First-principles data

According to DFT-r2SCAN, Cr3GeC6Te2 [P-6m2] (remark: the magnetic order is undecided) has a magnetic moment of 0.36 μB/atom.
At the r2SCAN+rVV10 level, Ga8Li19C48 [P-3m1] shows a volume of 10.2 Å³/atom.
At the DFT-r2SCAN level, the (0001) surface of Y3PdCu [R3] shows a surface energy of 1.08 J/m2.
According to DFT-HSE06, Cd2MgP2 [P-3m1] has a calculated band gap of 0.95 eV.
According to DFT-r2SCAN, gallium arsenate (GaAsO4) [P2/c] has a volume of 13.5 Å³/atom. Measurements on GaAsO4 (P3121) find a volume of 13.61 Å³/atom (173 K, diffraction).
At the r2SCAN+rVV10 level, Al6Rb7Si6 [I4mm] shows a density of 2.47 g/cm³, an energy above competing phases of 61 meV/atom, a cohesive energy of 3.07 eV/atom and a states at Fermi level of 0.32 per eV per atom.
At the r2SCAN+rVV10 level, AlMgBaLiSiN4 [P4_2] shows a magnetic moment of 0.00 μB/atom.
According to DFT-r2SCAN, CoGa3Si2O10 [P21212] has a bulk modulus of 161 GPa.
At the DFT-r2SCAN level, ZnPtIr2Ti2 (001) [C2/m] shows a work function of 4.75 eV.
At the DFT-r2SCAN level, Bi4Pb3Pd3 [Cmcm] shows a density of 11.10 g/cm³, an energy above competing phases of 23 meV/atom, a cohesive energy of 3.16 eV/atom and a states at Fermi level of 0.37 per eV per atom.
At the r2SCAN+rVV10 level, LiGdHg10Se4S8 [P1] shows a bulk modulus of 50 GPa.
At the DFT-r2SCAN level, Al3Hf3N [Fd-3m] shows a bulk modulus of 153 GPa.
At the DFT-r2SCAN level, Tb4Zr2N5 [C2/m] shows a shear modulus of 114 GPa and a Young's modulus of 279 GPa.
According to DFT-r2SCAN, Zn7Hg7CuGdSe8S8 (31-1) [Cm] has a surface energy of 0.34 J/m2.
At the DFT-HSE06 level, GeO [P212121] shows a calculated band gap of 1.68 eV.
At the DFT-HSE06 level, BeCu2SiSe2S2 [Pc] (carriers: holes) shows a hole mass in HSE06, in the lightest direction of 0.32 mₑ, a hole mass in HSE06, in the heaviest direction of 1.53 mₑ, an assured density-of-states mass of the holes in HSE06 of 0.83 mₑ, a complexity factor of the holes in HSE06 of 1.4, an assured complexity factor of the holes in HSE06 of 1.4 and a least vertical distance from the holes' band to the next, near its edge, in HSE06 of 0.15 eV.